Computed values

In the lab, O5Pb2S (C2/m) shows a volume of 15.61 Å³/atom (diffraction). Calculations on lanarkite (O5Pb2S) with SevenNet-l3i5 (machine-learned potential) yield a volume of 16.5 Å³/atom.
Experiment gives undoped Si3N4 (amorphous) a band gap of 5.0 eV (approximate value). Calculations on substitutional O on the N site in willemite-II silicon nitride (6.25% O doping) with r²SCAN yield a calculated widest DOS gap near the Fermi level E_F of 4.096 eV and a calculated E_gap (HOMO-LUMO) of 0.000 eV.